* HfTiSe2Te2 (Pm), +1.5% biaxial strain in the (100) plane: r2SCAN+rVV10 average volume per atom 27.0 Å3/atom
* monoclinic Cu<sub>2</sub>HgGeS<sub>2</sub>Te<sub>2</sub> (No. 5), under biaxial strain of -1% in the (010) plane: LDA average volume per atom 22.5 Å3/atom
* rhombohedral Ti<sub>3</sub>O (No. 167): r²SCAN average volume per atom 13.6 Å3/atom [observed: Ti3O (P-31c): volume = 13.72 Å³/atom (diffraction)]
* monoclinic Hf<sub>2</sub>ZrTi<sub>3</sub>N<sub>6</sub> (No. 12), pressure: 6 GPa: HSEsol+SOC average volume per atom 10.1 Å3/atom
* Ba4Y3LuO10 (Cm), -1% biaxial strain in the (010) plane: GGA-PBEsol average volume per atom 17.8 Å3/atom
* cubic ordered Sn<sub>0.75</sub>Ge<sub>0.25</sub>Te (No. 221): revPBE0 average volume per atom 31.0 Å3/atom
* rhombohedral ordered SnS<sub>0.25</sub>Te<sub>0.75</sub> (No. 166): r²SCAN average volume per atom 30.2 Å3/atom
* monoclinic YAgTe<sub>2</sub> (No. 10): GGA-PBEsol average volume per atom 29.8 Å3/atom